First-principles data

A15 V₃Si (uniaxial strain ∥ [111]: +0.8%) was studied in PBEsol, where its volume equals 13 Å³ per atom. As measured, unstrained V3Si (Pm-3n) has a volume of 13.15 Å³/atom (diffraction). Sc₂NS in No. 166 was studied in r²SCAN-L, where its volume equals 14 Å³ per atom. Within PET-OMat-S (machine-learned potential), V₃Ti in No. 65 is found to have a volume of 14 Å³ per atom. In₄B₃Sb₃As₄ in No. 160 was studied in PET-OMat-S (machine-learned potential), where its volume equals 24 Å³ per atom. W₇Ru in No. 12 was studied in r2SCAN, where its volume equals 16 Å³ per atom. Within PBEsol, Mg₃Cd₂HgS₆ in No. 156 is found to have a volume of 24 Å³ per atom. TaNb4Mo in Cmmm (-2% uniaxial strain along [100]) was studied in PBEsol, where its volume equals 17 Å³ per atom. Within rVV10, SnBi₄S₇ in No. 164 is found to have a volume of 27 Å³ per atom. Within r2SCAN, AgInAu2 in Pmm2 is found to have a volume of 19 Å³ per atom. CdI2-type SiS2 in P-3m1 was studied in PET-MAD-S 1.6+D3(BJ) (machine-learned potential), where its volume equals 18 Å³ per atom. In experiments on SiS2 (I-42d), the volume is 21.34 Å³/atom (diffraction). Within PBEsol, antiperovskite Mg₃NBi (pressurized to 5 GPa) is found to have a volume of 16 Å³ per atom. Within MACE-MPA-0 (machine-learned potential), TaVNb2W2C6 in Amm2 is found to have a volume of 11 Å³ per atom. Within TM, AuPd₂Zn in No. 139 is found to have a volume of 15 Å³ per atom. Within r²SCAN-L, InAl₂N₃ in No. 156 is found to have a volume of 12 Å³ per atom. Within SevenNet-0 (machine-learned potential), Si₂Al₃ in No. 166 is found to have a volume of 16 Å³ per atom. Zr2PdN in R3m was studied in r²SCAN+rVV10, where its volume equals 16 Å³ per atom. TaNi₂In in No. 225 was studied in r2SCAN, where its volume equals 14 Å³ per atom. Within MS1, Sr₂IrZn in No. 160 is found to have a volume of 33 Å³ per atom. K2CdBr2Cl2 in C2/m was studied in PET-OMAD-S (machine-learned potential), where its volume equals 30 Å³ per atom. Within r2SCAN, AlPOTeSe₂ in No. 1 is found to have a volume of 26 Å³ per atom. Within r2SCAN, Si2N2O in Cmc21 is found to have a volume of 12 Å³ per atom. In experiments on it, the volume is 11.76 Å³/atom (diffraction). Within r²SCAN+SOC, GaSi2Ge in R3m is found to have a volume of 18 Å³ per atom. BaZnSi₃ in No. 119 was studied in optB86b-vdW, where its volume equals 20 Å³ per atom. Within HSE06, ScNbRh₄ in No. 216 is found to have a volume of 16 Å³ per atom. LiMoOsAl in No. 216 was studied in mBEEF, where its volume equals 13 Å³ per atom. Within PBEsol, LaLuV2O8 in I-4m2 (+1% biaxial strain in the (001) plane) is found to have a volume of 14 Å³ per atom. BiSb3STe5 in Pm (+1.2% uniaxial strain along [001]) was studied in SevenNet-0+D3(BJ) (machine-learned potential), where its volume equals 31 Å³ per atom. Within SCAN+rVV10, double perovskite Ba₂ScNbO₆ in No. 225 is found to have a volume of 14 Å³ per atom. Cu2HgSiSe4 in I-42m was studied in PBEsol, where its volume equals 22 Å³ per atom. Within r2SCAN, TaNb₂N₃ in No. 186 is found to have a volume of 13 Å³ per atom. 1T-TiS2 in P-3m1 (+1% uniaxial strain along [11-20]) was studied in GFN1-xTB (tight binding) (remark: doubtful: it relaxed to a cell whose proportions differ from the given one's by over 8%), where its volume equals 17 Å³ per atom. Measurements on unstrained TiS2 (P-3m1) find a volume of 19.14 Å³/atom (diffraction). HfTaNb₂N₄ in No. 99 was studied in r²SCAN+SOC, where its volume equals 11 Å³ per atom.